Computed values

Task: estimate the r2SCAN+rVV10 result for SrAuSb [P63/mmc].
Answer: density of electronic states at ε_F 0.028 per eV per atom

Task: estimate the r2SCAN+rVV10 shifted to the HSE06 gap result for triclinic Ba2GdGaS5 [#2].
Answer: refractive index at 589 nm at 54° to the c axis 2.34, index of refraction at 38° to the a-axis for a wavelength of 589 nm 2.35 and refractive index along the b axis at 589 nm 2.40

Task: estimate the DFT-r2SCAN result for SrZn2Al5 [Immm].
Answer: calculated E_gap 0.0 eV

Q: What does DFT-r2SCAN give for Rb2SnO2 [P-1]?
A: The average volume per atom is 25 Å³/atom.
In the lab, Rb2SnO2 (P212121) shows a volume of 24.10 Å³/atom (diffraction).